rhombohedral Fe-Ni-Ga compound Fe₄NiGa₂ (R3̄m, #166), -0.75% (0001) biaxial strain / DFT-PBEsol / cell volume per atom 11.5 Å³/atom
orthorhombic Pd-Au-Cu compound PdAu₅Cu₄ (Cmmm, #65) / vdW-DF3-opt2 / cell volume per atom 14.8 Å³/atom
hexagonal GeTe (P6₃/mmc, #194) / r²SCAN+rVV10 / cell volume per atom 26.8 Å³/atom; vs observed: GeTe (Fm-3m): volume 27.27 Å³/atom (diffraction)
LT-TiPtGe, uniaxial strain ∥ [110]: -0.75% / DFT (LDA) / cell volume per atom 17.0 Å³/atom
V6NiPd (Pm-3) / DFT-r2SCAN / cell volume per atom 13.1 Å³/atom
monoclinic C₈H₂F₄Se₄ (C2/m, #12), at p = 4.5 GPa / PET-MAD-S 1.6+D3(BJ) (machine-learned potential) / cell volume per atom 14.2 Å³/atom
tetragonal CuAlOSe (P4/nmm, #129), at p = 1 GPa / r²SCAN+rVV10 / cell volume per atom 13.3 Å³/atom
MgMnPd2 (R-3m) / CHGNet 0.3.0 (machine-learned potential) / cell volume per atom 15.6 Å³/atom
cubic cesium manganese chloride (CsMnCl₃) (Pm3̄m, #221), -1.5% (001) biaxial strain / PET-OMat-S (machine-learned potential) / cell volume per atom 26.9 Å³/atom; vs observed: unstrained CsMnCl3 (R3m): volume 28.11 Å³/atom (diffraction)
cubic lead molybdenum fluoride (PbMoF₆) (Fm3̄m, #225) / PET-OMat-S (machine-learned potential) / cell volume per atom 22.2 Å³/atom
orthorhombic ordered In₀.₂Al₀.₈Sb (Imm2, #44) / DFT-PBEsol / cell volume per atom 30.0 Å³/atom
Mo16AgAu (C2/m) / DFT-r2SCAN / cell volume per atom 15.9 Å³/atom
triclinic AuScBrI₃ (P1, #1) / rVV10 / cell volume per atom 38.4 Å³/atom
rhombohedral lithium calcium lead chloride (Li₂CaPbCl₆) (R3, #146), uniaxial strain ∥ [0001]: -3% / PET-OMAD-S (machine-learned potential) / cell volume per atom 23.0 Å³/atom
monoclinic SnBiSbTe₄ (P2₁/m, #11) / r²SCAN+rVV10 / cell volume per atom 33.5 Å³/atom
hexagonal Kr (P6₃/mmc, #194) / PET-MAD-S 1.6+D3(BJ) (machine-learned potential) / cell volume per atom 47.0 Å³/atom
Ba4CaTe5 (R-3m), +1.5% biaxial strain in the (0001) plane / DFT-r2SCAN / cell volume per atom 42.2 Å³/atom
hexagonal ordered InP₀.₅As₀.₅ (P6̄m2, #187) / DFT-PBEsol / cell volume per atom 21.8 Å³/atom
tetragonal AuGa₃As₂Se₂ (P4̄m2, #115) / MACE-MPA-0 (machine-learned potential) / cell volume per atom 24.8 Å³/atom
trigonal barium iridium platinum oxide (BaIrPtO₆) (P312, #149) / MACE-MPA-0 (machine-learned potential) / cell volume per atom 15.9 Å³/atom
rhombohedral V-Mn-Co-Sn compound V₂Mn₃CoSn₂ (R3m, #160) / r²SCAN+rVV10 / cell volume per atom 13.0 Å³/atom
orthorhombic platinum palladium nickel silicide (PtPd₃Ni₂Si₃) (Amm2, #38) / DFT-r2SCAN / cell volume per atom 13.2 Å³/atom
HfNb2Pd15Si3 (Cmmm), -1.6% uniaxial strain along [010] / DFT-r2SCAN / cell volume per atom 15.3 Å³/atom
In4TeS3 (Pm) / DFT-r2SCAN / cell volume per atom 27.3 Å³/atom